Calculated properties

Q: What does HSE12s give for Sc$_{2}$Cu$_{2}$Zn$_{3}$ (100) [C2/m, no. 12] (12.5 Å thick)?
A: The calculated band gap is 0.00 eV.

Q: What does PBEsol give for Mg$_{3}$Y$_{2}$ (110) [P4/mmm, no. 123] (5.3 Å thick)?
A: The calculated band gap is 0.00 eV.

Q: What does HSE06 give for TaPt$_{2}$Ni (100) [Pmmn, no. 59] (6.6 Å thick)?
A: The calculated band gap is 0.00 eV.

Q: What does MGGAC give for ordered Hf$_{0.5}$Zr$_{1.5}$Au [P4mm, no. 99]?
A: The calculated band gap is 0.00 eV.

Task: estimate the r2SCAN result for Y8CoAg2 [C2/m].
Answer: calculated band gap 0.00 eV

Task: estimate the HSE06 result for the (110) surface of NbCo2Ga [Fm-3m] (6.2 Å film).
Answer: calculated band gap 0.00 eV

Task: estimate the LDA result for a 2D sheet of ordered W$_{0.5}$Mo$_{0.5}$S$_{1.5}$Te$_{0.5}$ [Pm, no. 6] (thickness of 2 layers).
Answer: calculated band gap 1.20 eV

Q: What does HSE06 give for SrMgPd2Ga [I-4m2]?
A: The calculated band gap is 0.00 eV.

Task: estimate the r2SCAN result for the (110) surface of monoclinic AlNbO4 [C2/m] (10.7 Å film).
Answer: calculated band gap 3.79 eV

Task: estimate the HSE03 result for NiAl$_{2}$ (100) [I4/mmm, no. 139] (4.0 Å thick).
Answer: calculated band gap 0.00 eV

Task: estimate the HSE06 result for ZrNbO$_{4}$ (001) [C2/m, no. 12] (19.2 Å thick) (remark: doubtful: a missing or small moment may come from starting with too little spin, or none).
Answer: calculated band gap 0.00 eV

Task: estimate the vdW-DF-C09 result for Pd$_{4}$AuIn (100) [C2/m, no. 12] (8.4 Å thick).
Answer: calculated band gap 0.00 eV

Task: estimate the HISS result for W$_{2}$Mo$_{8}$AlNi [P-1, no. 2].
Answer: calculated band gap 0.00 eV

Task: estimate the HSE06 result for Ta$_{3}$C$_{2}$ (11-20) [R-3m, no. 166] (9.4 Å thick).
Answer: calculated band gap 0.00 eV

Task: estimate the TASK result for ordered Al$_{2}$S$_{2}$Te$_{0.5}$Se$_{0.5}$ [Cm, no. 8].
Answer: calculated band gap 1.98 eV

Task: estimate the r²SCANh result for sodium thiophosphate (Na$_{3}$PS$_{4}$) [Pmn2$_{1}$, no. 31].
Answer: calculated band gap 4.00 eV
In the lab, Na3PS4 (P-421c) shows a band gap of 4.05 eV (powder, UV-vis diffuse reflectance).

Q: What does r2SCAN give for Ag$_{2}$Bi$_{2}$ZrO$_{4}$Se$_{2}$ [I4/mmm, no. 139]?
A: The calculated band gap is 0.94 eV.

Task: estimate the PBEsol result for Sc3Au3ZnSn2 [Amm2].
Answer: calculated band gap 0.00 eV

Task: estimate the HSE06 result for Au$_{2}$Cu$_{3}$InSn$_{6}$ (10-10) [P-3m1, no. 164] (7.4 Å thick).
Answer: calculated band gap 0.00 eV

Q: What does HSE06 give for the (100) surface of In5PAs4 [Imm2] (8.5 Å film)?
A: The calculated band gap is 1.56 eV.

Q: What does r2SCAN give for Nb3Mo5 [Im-3m]?
A: The calculated band gap is 0.00 eV.

Task: estimate the rVV10 result for NbFeSe$_{2}$ [P2$_{1}$/c, no. 14].
Answer: calculated band gap 0.00 eV

Q: What does r2SCAN give for the (10-10) surface of AuNiBi2 [P-3m1] (7.5 Å film)?
A: The calculated band gap is 0.00 eV.

Q: What does N12-SX give for ordered Hg$_{0.4}$Zn$_{0.6}$Se$_{0.6}$Te$_{0.4}$ (010) [Cm, no. 8] (6.3 Å thick)?
A: The calculated band gap is 2.07 eV.

Task: estimate the HSE06 result for Ti$_{4}$TaAl$_{5}$ (110) [P2/m, no. 10] (10.3 Å thick).
Answer: calculated band gap 0.00 eV

Task: estimate the PBEsol result for Hf$_{2}$MoRu (110) [P4/mmm, no. 123] (9.1 Å thick).
Answer: calculated band gap 0.00 eV

Q: What does optB86b-vdW give for the (110) surface of AuAgSb [F-43m] (4.5 Å film)?
A: The calculated band gap is 0.00 eV.

Q: What does HSE06 give for the (001) facet of tantalum dioxide (TaO$_{2}$) [P2$_{1}$/c, no. 14] (10.1 Å thick)?
A: The calculated band gap is 1.41 eV.
Measurements on TaO2 (P42/mnm) find a band gap of 0.3 eV (film, spectroscopic ellipsometry).

Task: estimate the PBEsol result for HfTa$_{4}$Ir$_{5}$ (110) [P4/mmm, no. 123] (6.1 Å thick).
Answer: calculated band gap 0.00 eV

Task: estimate the HSE06 result for GaBN$_{2}$ (11-20) [P3m1, no. 156] (7.2 Å thick).
Answer: calculated band gap 3.32 eV

Q: What does PBEsol+DMFT give for SrCoAsO$_{6}$ [P312, no. 149]?
A: The calculated band gap is 0.31 eV.

Task: estimate the HSE06 result for Pd$_{2}$In [Pnma, no. 62].
Answer: calculated band gap 0.00 eV